DFT results

| Compound | Space group | Functional | Remark | Result | expt. |
|---|---|---|---|---|---|
| rhombohedral PdFe2MgO6 | R3 | hybrid DFT (HSE06) | - | maximum local magnetic moment 4.00 Bohr magnetons; magnetisation μ0M 0.00 T; energy by which FM order is favored over the best competing order -78 meV per magnetic atom | - |
| cubic MnTi3 | Fm-3m | DFT (r2SCAN) | - | maximum local magnetic moment 3.39 Bohr magnetons; magnetisation μ0M 0.22 T; magnitude of the spin polarization at the Fermi level 74 % | - |
| trigonal FeBi2O6 | P321 | r2SCAN+U | the magnetic order is undecided | maximum local magnetic moment 3.98 Bohr magnetons; magnetisation μ0M 0.00 T; magnitude of the spin polarization at the Fermi level 10 %; energy by which FM order is favored over the best competing order -13 meV per magnetic atom | - |
| pyrite iridium(IV) oxide | - | DFT (r2SCAN) | - | maximum local magnetic moment 0.28 Bohr magnetons; magnetisation μ0M 0.25 T; magnitude of the spin polarization at the Fermi level 22 %; energy by which FM order is favored over the best competing order 12 meV per magnetic atom | - |
| spinel Cu2GeO4 | I41/amd | DFT (r2SCAN) | - | maximum local magnetic moment 0.67 Bohr magnetons; magnetisation μ0M 0.00 T; energy by which FM order is favored over the best competing order -22 meV per magnetic atom | ordered moment 0.89 μB (for Cu, roughly, at 2 K, by neutron diffraction, on a powder) |
| orthorhombic CoDyB4 | Pbam | DFT (r2SCAN) | 4f moments left out | maximum local magnetic moment 0.94 Bohr magnetons; magnetisation μ0M 0.00 T; magnitude of the spin polarization at the Fermi level 0.00 %; energy by which FM order is favored over the best competing order -24 meV per magnetic atom | - |
| orthorhombic ScGd3O6 | Cmc21 | DFT (r2SCAN) | the magnetic order is undecided | maximum local magnetic moment 6.86 Bohr magnetons; magnetisation μ0M 0.00 T; energy by which FM order is favored over the best competing order -4 meV per magnetic atom | - |
| tetragonal Ni9Tc7 | I4/mmm | DFT (r2SCAN) | - | maximum local magnetic moment 0.74 Bohr magnetons; magnetisation μ0M 0.32 T; magnitude of the spin polarization at the Fermi level 21 %; energy by which FM order is favored over the best competing order 23 meV per magnetic atom | - |